According to HSE, BaAl(BO3)F2 (space group P63/m, hexagonal) has a calculated E_g (direct) of 8.52 eV. Experimentally, BaAl(BO3)F2 (P-62c) has an optical gap of 7.52 eV (UV absorption edge). According to r²SCAN+rVV10, BiCuNi2O4 (space group P21/m, monoclinic) (spin polarization neglected) has an E_f of -0.96 eV/atom. According to r²SCAN, SrLa3Mn3AlSi4B12 (space group P1, triclinic) has a net spin moment of 0.00 μB/atom. At the r²SCAN level, Zn2BeO3 (space group Cmc21) shows an E_f of -2.06 eV/atom. According to r²SCAN+U+rVV10, K4AgCuSiF12 (space group Immm, orthorhombic) has a net spin moment of 0.00 μB/atom. According to r²SCAN, Ti5Si3 (space group I4/mcm) has an E_f of -0.78 eV/atom. Experimentally, Ti5Si3 (P63/mcm) has a formation enthalpy of -139 kcal/mol (298 K). According to r²SCAN+U, MgNiFe2O6 (space group P-3m1) has a V/N of 10.2 Å^3/atom. At the GGA-PBEsol level, the (0001) surface of Mg3Co2Ru (space group P-3m1) shows an electron work function of 3.41 eV.